Calculated properties

crystal  symmetry  method  ΔE_f [eV/atom]  experiment
GeSi8  F-43m  HSE06  0.01  -
CH2BPS  P3m1  r2SCAN+rVV10  -0.13  -
InO4P  I41/amd  HSE06  -2.07  -
Al2PtRh2SbTa3  I-4m2  r2SCANh  -0.74  -
Al4As11In8Sb  Pm  r2SCAN+rVV10  -0.41  -
HfMnP  Pnma  r2SCAN  -1.04  -
LaO7TaY2  Cmcm  HSE06  -3.55  -
As2CsGeRh3Ru  Cmmm  r2SCAN  -0.52  -
MgO3Ti  P21/c  r2SCAN  -3.17  MgO3Ti (geikelite, R-3): formation enthalpy -1572.8 kJ/mol, or -3.2602 eV/atom (298.15 K)
In2Se5  P212121  r2SCAN+rVV10  -0.45  -
SbSBr  Pnma  r2SCAN+rVV10  -0.52  -
MgSi3Y4  I4/mcm  r2SCAN  -0.74  -
SrPbSi5N8  Pmn21  HSE06  -1.05  -
MgPt  P4/mmm  r2SCAN  -0.91  MgPt (P213): formation enthalpy -157 kJ/mol (give or take 0.022, at 298 K, by solution calorimetry)
Bi4O18Sb2Sr3  P321  r2SCAN+rVV10  -1.74  -
BHf3N  P21/m  r2SCAN  -1.18  -
Bi4Sb3Te  Pm  r2SCAN+rVV10  -0.01  -
Ni6Pt5  P1  r2SCAN  -0.09  -
AlSi2AsTe6  R3  r2SCAN  -0.20  -
Bi2Mo15Sn2  P4/mmm  r2SCAN+rVV10  0.02  -
Mg8Nb7O28P  P1  r2SCANh  -2.94  -
F7Ni2Tl3  Cmmm  r2SCAN+U+rVV10  -2.12  -
La2OS2  R-3m  r2SCAN+rVV10  -2.90  -
Cd3Pt5  P4/mmm  r2SCAN  -0.29  -
LaCeScPN5  Fmmm  r2SCAN  -1.55  -
ScCo6Ge6  P6/mmm  r2SCAN  -0.21  -
Al4Co3Re  R-3m  r2SCAN  -0.35  -
NaPb14GdTe24  P1  r2SCANh  -0.44  -
Hf3SnO8  Pmmm  r2SCAN  -3.29  -
HfRb2Te3  C2/m  r2SCAN+rVV10  -1.15  -
Ag3NaO6Th2  C2/m  r2SCAN  -2.25  -
Pd2YZr  Amm2  r2SCAN  -0.76  -